## orthorhombic Ti3Hf2C2N3 (space group Imm2, no. 44), neutral Hf-on-Ti antisite (site 1 of 3), 50-atom supercell, elemental reference states
DFT-HSE06 results
remark: doubtful: it includes the strain energy of another functional's geometry
defect formation energy: -0.24 eV

## orthorhombic Pb6Te3Se2S (space group Pmm2, no. 25)
GAM results
hole effective mass m_h* harmonically averaged over directions: 0.243 mₑ

## monoclinic ordered InAs0.625Sb0.375 (space group Pm, no. 6), Ti incorporated on the In sublattice (site 8 of 8), 1 out of 16
r²SCAN+rVV10 results
total spin magnetic moment of the cell: 0.926 μB
maximum spin magnetic moment on a single atom: 0.814 μB

## VIr8, (110) film, about 11 Å thick ({100} on the underlying cubic axes), with Co for the outermost Ir
DFT-r2SCAN results
remark: doubtful
net magnetic moment μ: 0.70 μB/atom

## monoclinic ordered Sc0.5Ga0.5N (space group C2/m, no. 12), neutral Ga vacancy, 32-atom supercell, elemental reference states
DFT-HSE06 results
remark: doubtful: it includes the strain energy of another functional's geometry
defect formation energy: 6.85 eV

## TiS2I2, Sb incorporated on the S sublattice (site 1 of 2) in a sheet, 1 out of 12
DFT-r2SCAN results
total spin magnetic moment of the cell: 1 μB
maximum spin magnetic moment on a single atom: 0.236 μB

## CdZn5S5Se (space group Cm), neutral Se-on-S antisite (site 1 of 5), 36-atom cell
DFT-r2SCAN results
average outward movement of the atoms coordinating the defect site: 0.087 Å
maximum host-atom displacement Δr_max: 0.099 Å

## tetragonal TaPd (space group P4/nmm, no. 129)
DFT-HSE06 results
D(E) averaged from about 0.4 eV below to about 0.4 eV above E_F: 0.392 states/eV per atom

## Cu2SiS3 (space group Cmc21), Co substituting for Si, 16.7% Co
r²SCAN+rVV10 results
remark: doubtful: the moment doesn't fit the electron count, so bands are partly filled on this k-mesh
calculated largest energy gap near the Fermi level: 0.661 eV
calculated HOMO-LUMO gap: 0.000 eV
experiment: undoped Cu2SiS3 (Cc): band gap 2.56 eV (powder)

## hexagonal Mg15Y (space group P-6m2, no. 187), Zn incorporated on the Mg sublattice (site 5 of 5), 1 out of 30
DFT-HSE06 results
D(E) averaged from about 0.4 eV below to about 0.4 eV above E_F: 0.394 states/eV per atom

## monoclinic MgAgCl3 (space group P2_1/m, no. 11)
DFT-PBEsol results
Debye temperature (elastic): 187.7 K

## orthorhombic Ti3PdAl2(100) surface (space group Cmmm, no. 65), 7.6 Å thick
DFT-r2SCAN results
workfunction: 4.06 eV

## trigonal TaTi2O6 (space group P-31m, no. 162)
SevenNet-0 (machine-learned potential) results
cell volume per atom: 10.9 Å^3/atom

## BaZnSi (space group P63/mmc), Ga substituting for Si, 25% Ga
optB88-vdW results
D(E) averaged from about 0.4 eV below to about 0.4 eV above E_F: 0.515 states/eV per atom

## Co5Pt4Ni4 (space group I4/m), (100) surface, 9.2 Å film
DFT-r2SCAN results
net magnetic moment μ: 1.14 μB/atom

## Ga2GeSe (space group I-42d)
vdW-DF3-opt1 results
remark: doubtful: the gap is so narrow that the bands may be inverted
electron effective mass: 0.02 mₑ

## rhombohedral TaS2 (tantalum disulphide) (space group R-3m, no. 166)
rVV10 results
D(E) averaged from about 0.4 eV below to about 0.4 eV above E_F: 0.475 states/eV per atom

## RbKAuSb (space group Ama2), neutral H interstitial, 32-atom cell
PBE0 results
remark: doubtful
calculated largest energy gap near the Fermi level: 1.179 eV

## rhombohedral Sb2Se2Te (space group R-3m, no. 166), Ni incorporated on the Sb sublattice, 1 out of 26
DFT-HSE06 results
maximum spin magnetic moment on a single atom: 1.452 μB

## trigonal AgZnGa(11-20) surface (space group P3m1, no. 156), 8.8 Å thick
r²SCAN+D3(BJ)-ATM results
surface energy: 0.92 J/m²

## InGa6AsSb6 (space group P1)
PBE0 results
calculated largest energy gap near the Fermi level: 0.494 eV
calculated HOMO-LUMO gap: 0.494 eV

## monoclinic CaMg8Cu4 (space group C2/m, no. 12)
DFT-r2SCAN results
D(E) averaged from about 0.4 eV below to about 0.4 eV above E_F: 0.411 states/eV per atom

## orthorhombic VCu2 (space group Cmcm, no. 63)
OFR2 results
D(E) averaged from about 0.4 eV below to about 0.4 eV above E_F: 0.826 states/eV per atom

## orthorhombic ScCoP (space group Pnma, no. 62), neutral interstitial H, 24-atom supercell, elemental reference states
DFT-r2SCAN results
defect formation energy: 0.22 eV